Computed values

LaYAl2O6 (space group I-42m), +1.6% biaxial strain in the (001) plane; PBEsol; out-of-plane strain normal to (001) -1.100 %
orthorhombic B4N3P (space group #38); GFN1-xTB (tight binding) (remark: without LO-TO splitting); highest phonon wavenumber at q = 0 (without LO–TO splitting) 1067 cm^-1
ScCa2BiO6 (space group P4/mmm); LDA; V/N 13.4 Å³/atom
orthorhombic SrTiO3 (space group #74); PBEsol; V/N 11.8 Å³/atom; vs measured: SrTiO3 (Pm-3m): volume 11.91 Å³/atom (diffraction)